| compound | space group | experiment | theory | result |
|---|---|---|---|---|
| cubic Sc4RuIr3 | Im-3m, No. 229 | - | PET-OMAD-S (machine-learned potential) | bulk modulus 160 GPa |
| alpha-Ta | - | volume 18.01 Å³/atom (diffraction) | DFT (LDA) | V/N 17.3 Å³/atom |